DFT results

ZnMgSiO$_{4}$ (space group I2$_{1}$2$_{1}$2$_{1}$), uniaxially strained by +1.5% along [010], zero transverse strain / rigid-ion Morse (force field) / strain-induced change in total energy 1.129 meV/atom / applied uniaxial stress (σ > 0 for tension) 2.094 GPa
Zr$_{3}$NbN$_{4}$ (space group Cmmm), shear strain of +2.25% between the [001] and [100] directions / DFT-PBE / density of states within about 0.2 eV of the Fermi energy 0.395 states/eV per atom / strain-induced change in total energy 4.172 meV/atom / τ 5.022 GPa
SnGe$_{2}$SiO$_{8}$ (space group Pmmm) / DFT-PBE / a-axis length 2.945 Å / lattice parameter b 6.338 Å / cell parameter along the c axis 6.456 Å / density ρ 5.789 g cm⁻³ / ⟨d$_{NN}$⟩ 1.879 Å
VOCl, freestanding sheet, biaxial in-plane strain ε = +1% / vdW-DF-C09 / calculated band gap E$_{g}$ 0.00 eV
CuPt-ordered GaInSb$_{2}$, +2.4% (0001) biaxial strain, out-of-plane dimension fixed / PET-OMat-S (machine-learned potential) / lowest optical phonon frequency at Γ (imaginary shown as negative) 32.96 cm⁻¹
10H-SiC (space group P3m1) / DFT-PBEsol / average volume per atom 10.3 Å³/atom [measured: volume = 10.34 Å³/atom (diffraction)]
MoW$_{3}$Se$_{5}$Te$_{3}$ (space group P3m1) / DFT (LDA) (remark: doubtful) / effective mass of electrons 0.41 mₑ
CoAuSn8 (space group C222) / MACE-MPA-0 (machine-learned potential) / average volume per atom 24.2 Å³/atom